Calculated properties

InZr2As [R3m, No. 160] by HSE06 => calculated bandgap energy 0.00 eV
RuPtNiAl3 [P4mm] by HSE06 => calculated bandgap energy 0.00 eV
Mn2C [Pnnm, No. 58] by r2SCAN => calculated bandgap energy 0.00 eV
V2BiYO8 [I-4m2, No. 119] by r2SCAN => calculated bandgap energy 3.06 eV [observed: Bi0.5Y0.5VO4 (alloy, I41/amd): band gap = 2.7 eV (diffuse reflectance onset)]
AuLi3 [Fm-3m, No. 225] by HSE06 => calculated bandgap energy 0.00 eV
NbGaO4 [C2/m, No. 12] by DD-r2SCANH+SOC => calculated bandgap energy 6.21 eV
Zn5CdS4Se2 [P3m1, No. 156] by mTASK => calculated bandgap energy 3.18 eV
Cd3ZnS3Te [P3m1], +1.5% biaxial strain in the (0001) plane by LDA => calculated bandgap energy 0.00 eV
Sc2InAuO6 [P-1] by r2SCAN => calculated bandgap energy 2.24 eV
Al2AgCuS2Se2 [P1, No. 1] by HSE06 => calculated bandgap energy 2.60 eV
Ge3PO4F3 [P1] by HSE06 => calculated bandgap energy 5.45 eV
ZrIrBi [F-43m] by HSE06 => calculated bandgap energy 0.92 eV
wurtzite BeS, P = 4.5 GPa by HSE06 => calculated bandgap energy 4.51 eV [observed: BeS (F-43m) at ambient pressure: band gap = 5.5 eV]
MgCaAsN3 [P21, No. 4] by r2SCAN+D4 => calculated bandgap energy 3.29 eV
La2Mn2O3Te2 [I4/mmm] by HSE06 => calculated bandgap energy 2.29 eV
Cs3F2I [P-3m1, No. 164] by HISS => calculated bandgap energy 4.67 eV